Computed values

At the PET-MAD-S 1.6 (machine-learned potential) level, TaWAl₆ (P4/mmm) shows a volume per atom of 15 Å³ per atom.

At the SevenNet-l3i5 (machine-learned potential) level, Zn4HfSnO8 (P2/m) shows a volume per atom of 12 Å³ per atom.

At the MACE-MPA-0 (machine-learned potential) level, TaNiSi₂ (P4/mmm) shows a volume per atom of 13 Å³ per atom.

According to PBE, TiWO5 (I4mm) has a volume per atom of 18 Å³ per atom.

At the RPBE level, Zn2SSe (P3m1) (-0.75% biaxial strain in the (0001) plane) shows a volume per atom of 22 Å³ per atom.

At the MACE-MPA-0 (machine-learned potential) level, In₂GaYN₄ (Pm) (6 GPa) shows a volume per atom of 15 Å³ per atom.

At the PBE+D3(BJ) level, CdSnO₂ (I4mm) shows a volume per atom of 18 Å³ per atom.

At the rigid-ion Morse (force field) level, tetragonal CaTiO₃ (+2% isotropic strain within the (001) plane) shows a volume per atom of 12 Å³ per atom. Experimentally, unstrained CaTiO3 (I4/mcm) has a volume of 11.76 Å³/atom (298 K, diffraction).

According to PBE, Sc₃CoB₄ (Immm) has a volume per atom of 13 Å³ per atom.

According to PBEsol, In₅AlBi₆ (P4̄m2) has a volume per atom of 29 Å³ per atom.

At the PET-OMAD-S (machine-learned potential) level, GeCSi₂O₈ (P3) (15 GPa) shows a volume per atom of 12 Å³ per atom.

At the PET-OMAD-S (machine-learned potential) level, W₂TiRuO₈ (Pm) (+1.5% isotropic strain within the (001) plane) shows a volume per atom of 11 Å³ per atom.